Calculated properties

- monoclinic Sr2Ca6SiGe3 (Pm, No. 6): DFT (r2SCAN) formation energy per atom -0.67 eV/atom
- orthorhombic KCO2H (Cmcm, No. 63): BLYP (remark: doubtful: it includes the strain energy of another functional's geometry) formation energy per atom -1.39 eV/atom; vs expt.: formation enthalpy = -679.7 kJ/mol (298.15 K, critically evaluated thermochemical data)